Computed values

r2SCAN+rVV10 predicts that MnPb2O2Cl2 in I4/mmm has a magnetic moment per atom of 0.69 Bohr magnetons per atom. PET-OMat-S (machine-learned potential) gives ordered Ga0.2Al0.8N in R3m a lowest ω_opt(Γ) (< 0 if imaginary) of 111.9 cm^-1, a mean phonon thermal conductivity κph at a temperature of 300 K of 120.5 W m-1 K-1, an in-plane (⊥ c) lattice thermal conductivity at 300 K of 152.5 W m-1 K-1 and a κl,avg (300 K, no isotope scattering) of 124.7 W m-1 K-1. vdW-DF-cx gives intermetallic ZrAgCd2 in P4/mmm (in the unit cell of ZrAgIn2) a density of states N(E) averaged over approximately EF ± 0.2 eV of 1.048 states/eV per atom and an average vF of 3.356 10⁵ m/s. PBEsol predicts that B2 ZnY in Pm-3m (at p = 2 GPa) has a second-order elastic constant C44 of 50.63 GPa, a Poisson's ratio from the Hill-averaged bulk and shear moduli of 0.290, a polycrystalline longitudinal sound velocity of 4.494 km s⁻¹, a transverse elastic wave velocity in the polycrystal of 2.446 km s⁻¹ and a θD from the mean sound velocity of 293.6 K. In the lab, ZnY (Pm-3m) shows a Debye temperature of 307 K (from the elastic constants, on a single crystal). In the lab, ZnY (Pm-3m) at ambient pressure shows a C44 of 47.3 GPa (single crystal, single-crystal measurement). HSE06 gives Cs3AgTe (cesium silver telluride) in P63/m ([0001] axis strained uniaxially by -0.5%) (remark: doubtful) a density of states N(E) averaged over approximately EF ± 0.2 eV of 0.301 states/eV per atom. r²SCAN gives ordered Cs1.25K0.75S0.5Se0.5 in Cm (ε = +2.4% along [100], all other strain components zero) a lowest ω_opt(Γ) (< 0 if imaginary) of 33.19 cm^-1, a ⟨ε∞⟩ of 3.186 and a directionally averaged long-wavelength refractive index of 1.785. ωB97X predicts that c-boron nitride (ε = +2% along [001], all other strain components zero) has a calculated band gap of 10.98 eV. In experiments on unstrained BN (zincblende, F-43m), the band gap is 6.4 eV (300 K, indirect). LC-ωPBE gives Y2C3N6 in C2/m ((001) in-plane biaxial strain of -1.2%) a calculated band gap of 8.64 eV. PBEsol gives PbGe2S6 in Fdd2 (remark: doubtful) a mean bond length between the Pb site and its 4 nearest neighbours of 2.645 Å. PBEsol gives CuSi (copper silicide) in Immm a formation energy per atom of 0.00 eV per atom. OFR2 predicts that Mg4Rh4PbSi3 (magnesium rhodium lead silicide) in I4mm (remark: doubtful: it includes the strain energy of another functional's geometry) has a formation energy per atom of -0.50 eV per atom. HSE06 gives ScTiP2 (scandium titanium phosphide) in P4/mmm a θD from the mean sound velocity of 596.7 K. vdW-DF-cx predicts that W2Al in P63/mmc has a density of states N(E) averaged over approximately EF ± 0.2 eV of 0.697 states/eV per atom. r²SCAN gives BiGaO3 in Pcca a volume per atom of 13.9 Å^3/atom. r²SCAN predicts that CdGa2Se2Te2 in C2 has a lowest ω_opt(Γ) (< 0 if imaginary) of 53.23 cm^-1, a ⟨ε∞⟩ of 7.587 and a directionally averaged long-wavelength refractive index of 2.754. PBEsol predicts that TlK2AsBr6 in R3 has a hole effective mass mh* harmonically averaged over directions of 0.230 m_e, a Hill shear modulus of 5.67 GPa, an isotropic Young's modulus in the Voigt–Reuss–Hill (VRH) scheme of 15.30 GPa, a second-order elastic constant C11 of 27.06 GPa and a second-order elastic constant C12 of 16.28 GPa. rVV10 predicts that MoV2S5Te in P3m1 has a density of states N(E) averaged over approximately EF ± 0.2 eV of 0.399 states/eV per atom, an electron spin polarization in an energy window around EF of -56.35 % and a maximum spin magnetic moment on a single atom of 0.739 μB. HSE06 gives Cs3Cu3As2 (cesium copper arsenide) in R-3m a formation energy per atom of -0.39 eV per atom. OFR2 gives intermetallic TiAgAl2 in P4mm a calculated band gap of 0.00 eV. HSE06 predicts that ZrSrO2Te in P4mm has a calculated band gap of 1.85 eV. LDA predicts that 1T-hafnium diselenide in P-3m1 (shear strain of +3% between the [1-100] and [0001] directions) has a strain energy of 1.027 meV/atom and a shear stress τ of 0.457 GPa. PBEsol predicts that hcp Ag in P63/mmc has a θD from the mean sound velocity of 238.8 K. In experiments on Ag (phase not stated), the Debye temperature is 225 K (low temperature limit). r2SCAN+rVV10 predicts that intermetallic Hf2TiV6Mn3 in Immm has a volume per atom of 13.9 Å^3/atom. PET-OMat-S (machine-learned potential) gives intermetallic Nb4W5 in P-3m1 a formation energy per atom of -0.03 eV per atom. TM predicts that Al2Cs2P2S in C2/m has a formation energy per atom of -0.84 eV per atom. r²SCAN gives intermetallic V3Mo5 in P4/mmm (at p = 8 GPa) a volumetric strain of -3.017 %. PBEsol gives Ti2NbSi2 (titanium niobium silicide) in P4/mbm ([110] axis strained uniaxially by +3%) a lowest ω_opt(Γ) (< 0 if imaginary) of 119.2 cm^-1. r²SCAN gives SnSi4O9 in C2 (on the lattice of SnGe4O9) (remark: without LO-TO splitting) a highest Γ-point phonon frequency of 972 cm^-1. PBEsol predicts that half-Heusler NiYSb has a volume per atom of 20.5 Å^3/atom. Measurements on it find a volume of 20.96 Å³/atom (diffraction). r²SCAN predicts that Cs2CuAuCl6 (cesium copper gold chloride) in I4/mmm has a volume per atom of 28.2 Å^3/atom. HSE06 gives ordered Sn0.6Si0.1Ge0.3 in R3m a mixing energy relative to Sn3Ge2 and Sn3Si2 in the R3m structure of -0.656 meV/atom. MACE-MPA-0+D3(BJ) (machine-learned potential) predicts that Se4O9 in R-3 has a lowest ω_opt(Γ) (< 0 if imaginary) of 61.48 cm^-1.